Calculated properties

vdW-DF-cx run on ZnSnO2 (space group P4mm) finished: elastic constant C44 = -11.31 GPa
PBEsol run on SbCoS3 (space group P4mm), at 7.5 GPa finished: volume = 16.9 Å³ per atom
HSE06@PBE run on MgLaLuO4 (space group I4mm) finished: theoretical band gap = 4.65 eV
SevenNet-0 (machine-learned potential) run on Au3Cu5Sn8 (space group P-3m1) finished: elastic constant C44 = 21.47 GPa, Poisson's ratio (Hill average) = 0.406, longitudinal speed of sound in a polycrystal = 3.225 km/s, transverse speed of sound in a polycrystal = 1.284 km/s, elastic Debye temperature = 157.4 K
r2SCAN+rVV10+SOC run on rosiaite (PbSb2O6), +0.8% biaxial strain in the (10-10) plane finished: electron effective mass = 0.41 electron masses
PET-MAD-S 1.6 (machine-learned potential) run on vacancy-ordered double perovskite Cs2TeCl6, -2.4% uniaxial strain along [110] finished: volume = 32.2 Å³ per atom; vs experimental value: unstrained Cs2TeCl6 (Fm-3m): volume = 31.69 Å³/atom (diffraction)
PBE run on In2GaAlAs4 (space group Pmm2) finished: lattice constant a = 4.210 Å, lattice constant b = 8.420 Å, lattice constant c = 5.964 Å, density = 4.917 g/cm³, mean distance to the nearest neighbour = 2.545 Å, shortest distance from Ga to its first shell of neighbours = 2.522 Å
PBEsol run on Pt4Ni4GeSi7 (space group Pm), -1.2% biaxial strain in the (001) plane finished: volume = 13.4 Å³ per atom
GW (G₀W₀@PBE) run on ordered AlP0.25As0.75 (space group P-43m), -1% uniaxial strain along [001] finished: theoretical smallest direct gap = 1.818 eV
PBEsol run on Ru2Au2CdGe (space group P-6m2) (remark: doubtful) finished: density of states within about 0.2 eV of the Fermi level = 0.599 states/eV per atom
SevenNet-l3i5 (machine-learned potential) run on CdIn2GeO6 (space group P-6m2) finished: volume = 13.6 Å³ per atom
SevenNet-l3i5 (machine-learned potential) run on Mg3Cd3S5Se (space group P3m1) finished: lowest optical phonon at the zone centre (negative if imaginary) = 28.22 cm⁻¹
PBE run on In2Ga2As3Sb (space group Cm) finished: lattice constant a = 14.21 Å, lattice constant b = 4.289 Å, lattice constant c = 7.493 Å, density = 5.282 g/cm³, mean distance to the nearest neighbour = 2.574 Å, β of the conventional cell = 99.95 °
PBEsol run on Mn3SnC (space group Pm-3m) finished: density of states within about 0.2 eV of the Fermi level = 0.752 states/eV per atom, spin polarisation near the Fermi level = -39.49 %, largest spin moment on one atom = 1.055 μB; vs experimental value: ordered moment = 2.4 μB (cubic antiperovskite, powder, for Mn, neutron diffraction)
LAK run on VO2 (space group Fm-3m), at 6 GPa finished: magnetic moment = 0.33 μB per atom
AM05 run on Sn4Ge3Si5 (space group Cm) finished: formation energy = 0.18 eV per atom
PBEsol run on Fe2InSb (space group P-6m2) finished: magnetic moment = 1.01 μB per atom
PBE run on ordered Sn0.625Si0.375 (space group P-43m) finished: shear modulus (Hill average) = 30.30 GPa, Young's modulus (Hill average) = 75.41 GPa, elastic constant C11 = 78.81 GPa, elastic constant C12 = 34.33 GPa, elastic constant C44 = 37.28 GPa, Poisson's ratio (Hill average) = 0.244
PBE+D3(BJ) run on WS2 (space group P6_3/mmc), +3.6% biaxial strain in the (0001) plane finished: lowest optical phonon at the zone centre (negative if imaginary) = 26.08 cm⁻¹, mean electronic relative permittivity = 12.18; vs experimental value: unstrained WS2 (3R, R3m): electronic permittivity = 6.8 (along c, 77 K, derived from reflectance at 0.83 um, liquid-nitrogen temperature)
PBEsol run on ordered CdTe0.25Se0.75 (space group P-43m), on the lattice of Hg4TeSe3 finished: shear modulus (Hill average) = 15.52 GPa, Young's modulus (Hill average) = 41.66 GPa, elastic constant C11 = 56.68 GPa, elastic constant C12 = 37.74 GPa, elastic constant C44 = 21.60 GPa
CHGNet 0.3.0 (machine-learned potential) run on BaMn2As2 (space group I4/mmm), -1% biaxial strain in the (001) plane finished: volume = 21.4 Å³ per atom
PBE run on KLaInTaO6 (space group P4mm) (remark: doubtful) finished: electron effective mass = 0.45 electron masses
PET-OMat-S (machine-learned potential) run on LaInGa (space group P-6m2), -1.5% biaxial strain in the (10-10) plane finished: volume = 26.5 Å³ per atom
PBEsol run on Zn3S2Se (space group P3m1), +2.4% biaxial strain in the (0001) plane finished: volume = 20.9 Å³ per atom